| crystal | space group | case | functional | calculated minimum direct band gap [eV] | observed |
|---|---|---|---|---|---|
| KBrCl2 | P63/mmc | - | GW (G0W0@r2SCAN) | 5.852 | - |
| K2Li2S4Th | C2/m | - | r2SCAN+D4+SOC | 3.043 | - |
| zircon-type scandium orthovanadate | I41/amd | pressurized to 6 GPa | HSE06 hybrid DFT | 4.212 | ScVO4 (I41/amd) at ambient pressure: optical gap = 3.49 eV (77 K, lowest band of the luminescence excitation spectrum) |
| Cs5H3F2 | C2/m | - | HSE06 hybrid DFT | 3.890 | - |
| Hf3S3Se2Te | R3 | - | r2SCAN+D3(BJ)-ATM+SOC | 1.356 | - |
| AlKTe2 | C2/c | - | LC-ωPBE | 7.805 | - |
| La6MoO12 | R-3 | +1.5% (10-10) biaxial strain | r2SCAN+D3(BJ) | 2.816 | - |
| H4LiNa3Se4 | P1 | - | r2SCAN meta-GGA | 3.205 | - |
| Hg2MgSe8Zn5 | P3m1 | constrained to the MgHg2Zn5S8 lattice | HSE06 hybrid DFT | 1.436 | - |
| InAl4P5 | Imm2 | +2.25% shear strain between [100] and [001] | r2SCANh | 2.219 | - |
| InAl2SbAs2 | P3m1 | - | AM05 | 0.308 | - |
| ordered Ge0.2Si0.8 | Imm2 | - | DFT-LDA | 0.790 | - |